[HSE06+BSE] tetragonal SrCuSF (100) surface (space group P4/nmm), 5.8 Å thick: E_B of the lowest-lying direct exciton = 1.182 eV, energy of the first bright exciton = 1.465 eV
[BEEF-vdW] angelellite (Fe4As2O11) (remark: not the ground state): max. atomic spin moment m_s = 3.999 μB; vs experiment: ordered moment = 3.34 μB (for Fe, neutron powder diffraction)
[HISS] tetragonal Ti2Rh4Ni2B (space group I4/mmm): DOS within ~0.4 eV of E_F = 0.419 states/eV per atom
[DFT (r2SCAN)] monoclinic La2AuGe (space group P21/m): unit cell dimension a = 6.155 Å, lattice parameter b = 4.505 Å, unit-cell parameter c = 8.601 Å
[r²SCAN+D3(BJ)] tetragonal Cs2TeI4 (space group I4/mmm), Sb incorporated on the Te sublattice, substituted fraction x = 1/4: net magnetic moment of the simulation cell (spin only) = 1 μB, max. atomic spin moment m_s = 0.527 μB
[DFT (r2SCAN)] monoclinic In2HfSiO7 (space group Cm): incompressibility = 132 GPa
[WC] tetragonal La2Pd3InSn4 (space group P-4m2), neutral native In interstitial, 30-atom supercell: DOS within ~0.4 eV of E_F = 0.422 states/eV per atom
[hybrid DFT (HSE06)] tetragonal Rb2PdBr4Cl2 (101) surface (space group I4/mmm), 17.6 Å thick: ionization potential = 6.88 eV
[r²SCAN+SOC] tetragonal LaRhP (110) surface (space group I41md), 7.2 Å thick: WF = 3.39 eV
[HSE03] monoclinic HfZr2STe5 (space group Cm), nanosheet, 1L: calculated energy gap = 0.00 eV
[hybrid DFT (HSE06)] monoclinic Ca2SiO4 (001) surface (space group C2/c), 14.9 Å thick: calculated minimum direct energy gap = 5.555 eV
[DFT (r2SCAN)] AgCuS (space group Pnma), (100) surface, 4.0 Å film: electron affinity = 3.15 eV